Simulation summary

ordered Si0.5Sn0.5 [P-6m2, #187] (+0.8% biaxial strain parallel to (0001)) was studied in HSE06, where its cell volume per atom equals 27 A^3/atom. Nb2VAu9 [P-3m1] was studied in HSE06, where its cell volume per atom equals 18 A^3/atom. Within optB88-vdW, β-selenium dioxide [Pmc2_1, #26] (-1.6% biaxial strain parallel to (001)) is found to have a cell volume per atom of 14 A^3/atom. Experiment gives unstrained SeO2 (P42/mbc) a volume of 14.58 Å³/atom (139 K, diffraction). Ni3Sn4 [C2/m, #12] was studied in GAM, where its cell volume per atom equals 18 A^3/atom. Experimentally, it has a volume of 17.86 Å³/atom (diffraction). VIr2Rh [P4/mmm, #123] (-2% biaxial strain parallel to (110)) was studied in PET-OMAD-S (machine-learned potential), where its cell volume per atom equals 13 A^3/atom. BaCaMo4O8 [Amm2, #38] was studied in HSE06, where its cell volume per atom equals 12 A^3/atom. Within r²SCAN, CsKBe2Br6 [Cm, #8] (+1.5% biaxial strain parallel to (100)) is found to have a cell volume per atom of 33 A^3/atom. Zr2Co3Al [R-3m, #166] was studied in HSE06, where its cell volume per atom equals 14 A^3/atom. Within HSE06, In2GeO [R-3m, #166] is found to have a cell volume per atom of 19 A^3/atom. Within GGA-PBEsol, Zn3S2Se [R3m, #160] is found to have a cell volume per atom of 20 A^3/atom. Within MS2, Mg6Ga2N [Fm-3m, #225] is found to have a cell volume per atom of 17 A^3/atom. Within GGA-PBEsol, AgPt2Cu [Pmmm] is found to have a cell volume per atom of 15 A^3/atom. GaGe [Cmc2_1, #36] was studied in GGA-PBEsol, where its cell volume per atom equals 21 A^3/atom. BaAuGa3 [I4mm, #107] was studied in HSE06, where its cell volume per atom equals 23 A^3/atom. RaAu2I6 [I4/mmm, #139] was studied in GGA-PBEsol, where its cell volume per atom equals 37 A^3/atom. Na2Pb2S3 [C2/m, #12] (uniaxial strain ε = +1.5% along [001]) was studied in PET-OMAD-S (machine-learned potential), where its cell volume per atom equals 29 A^3/atom. A15 Mo3Pt [Pm-3n, #223] was studied in r²SCAN, where its cell volume per atom equals 16 A^3/atom. Measurements on Mo3Pt (Pm-3n) find a volume of 15.50 Å³/atom (diffraction). BaSrMg4In2Ga2 [Amm2, #38] was studied in PET-MAD-S 1.6 (machine-learned potential), where its cell volume per atom equals 27 A^3/atom. Li2PdAl [F-43m, #216] was studied in PET-OMAD-S (machine-learned potential), where its cell volume per atom equals 14 A^3/atom. Experimentally, Li2PdAl (F-43m) has a volume of 13.72 Å³/atom (diffraction). Within GGA-PBEsol, MgCoSb [F-43m, #216] is found to have a cell volume per atom of 18 A^3/atom. rhombohedral boron nitride (at 1.5 GPa) was studied in r²SCAN+rVV10, where its cell volume per atom equals 8 A^3/atom. Measurements on BN (F-43m) at ambient pressure find a volume of 5.91 Å³/atom (diffraction). ordered Hf0.75Ti0.25P [P3m1, #156] (at 7.5 GPa) was studied in r²SCAN-L, where its cell volume per atom equals 17 A^3/atom. CdPb2S3 [Immm] was studied in CAM-B3LYP, where its cell volume per atom equals 25 A^3/atom. Within PET-OMat-S (machine-learned potential), Ag2Pd2AuSn [P1] is found to have a cell volume per atom of 18 A^3/atom. CaAgAl4Ge2 [R-3m, #166] was studied in GGA-PBEsol, where its cell volume per atom equals 20 A^3/atom. Ti4Fe [I4/m, #87] (+0.8% biaxial strain parallel to (001)) was studied in EAM (force field), where its cell volume per atom equals 16 A^3/atom. Within r²SCAN, LiLa2TaS4O2 [P1] is found to have a cell volume per atom of 20 A^3/atom. Cd2Zn5Te7 [R3m, #160] was studied in GGA-PBEsol, where its cell volume per atom equals 30 A^3/atom. Cd2Hg3ZnS6 [Cm, #8] was studied in GAM, where its cell volume per atom equals 26 A^3/atom. Within N12, V3W5 [Im-3m] is found to have a cell volume per atom of 15 A^3/atom. Within r²SCAN, InAlGa2AsSb3 [Pm, #6] is found to have a cell volume per atom of 29 A^3/atom. GeSi6C [P3m1, #156] was studied in GFN1-xTB (tight binding), where its cell volume per atom equals 20 A^3/atom.